Calculated properties

DFT-PBE predicts that Mg3ZnS4 (space group Cm) has a volume of 22.3 Å³ per atom.
PBE+U predicts that V4Co3AgO12 (space group C2/m) has an energy of formation of -1.87 eV per atom.
DFT-PBE predicts that orthorhombic Ho₂Co₃C₆ (space group Cmmm) has a lattice constant a of 7.259 Å, a lattice constant b of 7.912 Å and a lattice constant c of 3.529 Å.
DFT (LDA) predicts that a sheet of ZrTe2I2 has an electron affinity of 4.58 eV.
SevenNet-l3i5 (machine-learned potential) gives tetragonal RuCo₇ (space group P4/mmm) an energy of formation of 0.05 eV per atom.
SevenNet-0 (machine-learned potential) gives hexagonal Ba₂Ag₂PBi (space group P-6m2) (remark: without LO-TO splitting) a top optical phonon of 137 cm⁻¹.
PET-OMat-S (machine-learned potential) predicts that Pt2Ni2GeSi3 (space group Pm) (-0.8% biaxial strain in the (001) plane) has a volume of 14.0 Å³ per atom.
DFT-PBEsol predicts that orthorhombic ordered Ge₀.₃₇₅Si₀.₆₂₅ (space group Amm2) (-2% isotropic strain within the (100) plane) has an energy relative to the unstrained cell of 10.01 meV/atom and a mean in-plane stress, positive in tension of -3.874 GPa.
EAM (force field) gives tetragonal Pt₃Ag₂Cu₇ (space group P-4m2) (remark: without LO-TO splitting) a top optical phonon of 247 cm⁻¹.
DFT-PBEsol predicts that omeiite (OsAs₂) (space group Pnnm) has a bulk modulus of 186 GPa.
DFT-PBEsol gives TaMn2B6 (space group P6/mmm) (on the lattice of TaMo2B6) a computed band gap of 0.00 eV.
DFT-PBEsol gives tetragonal SrPBr (space group I4mm) a volume of 30.2 Å³ per atom.
DFT-PBE predicts that monoclinic W₃MoGe₃Si₅ (space group Cm) has a density of states within about 0.4 eV of the Fermi level of 0.183 states/eV per atom.
PBE+U gives orthorhombic K₂Co₂Zn₄O₇ (space group Pnnm) a lattice constant a of 10.96 Å, a lattice constant b of 11.09 Å and a lattice constant c of 3.371 Å.
MACE-MPA-0 (machine-learned potential) gives tetragonal InLiO (space group P4/mmm) (biaxially strained by +1.5% in the (001) plane, cell otherwise fixed) a lowest optical phonon at the zone centre (negative if imaginary) of 76.99 cm⁻¹.
GFN1-xTB (tight binding) predicts that W7Cr (space group C2/m) has a bulk modulus of 280 GPa.
In the lab, Ta (Im-3m) shows a volume of 18.01 Å³/atom (diffraction). PW91 predicts that bcc Ta has a volume of 18.3 Å³ per atom.
DFT-PBEsol predicts that hexagonal Ti₆VSiC₄ (space group P-6m2) (+2% isotropic strain within the (10-10) plane) has a volume of 12.2 Å³ per atom.
rigid-ion Morse (force field) predicts that triclinic SnSiGe₂O₈ (space group P-1) (biaxially strained by +1% in the (001) plane, cell otherwise fixed) has an energy relative to the unstrained cell of 3.729 meV/atom and a mean in-plane stress, positive in tension of 5.985 GPa.
PBE+U predicts that Sr3DyMn2O8 (space group Amm2) has a lattice constant a of 5.508 Å, a lattice constant b of 5.495 Å and a lattice constant c of 12.27 Å.
PET-OMAD-S (machine-learned potential) predicts that tetragonal YScGa₂N₄ (space group P4/mmm) (remark: without LO-TO splitting) has a top optical phonon of 669 cm⁻¹.
HSE06@PBE predicts that In2AlN3 (space group P3m1) (-2% biaxial strain in the (0001) plane) has a computed band gap of 1.16 eV.
PET-OMat-S (machine-learned potential) predicts that orthorhombic NiCu₂Sn (space group Pmmn) has a bulk modulus of 126 GPa.
optB88-vdW predicts that rhombohedral PbZnSiS₄ (space group R3m) (P = 6 GPa) has a density of states within about 0.2 eV of the Fermi level of 0.307 states/eV per atom.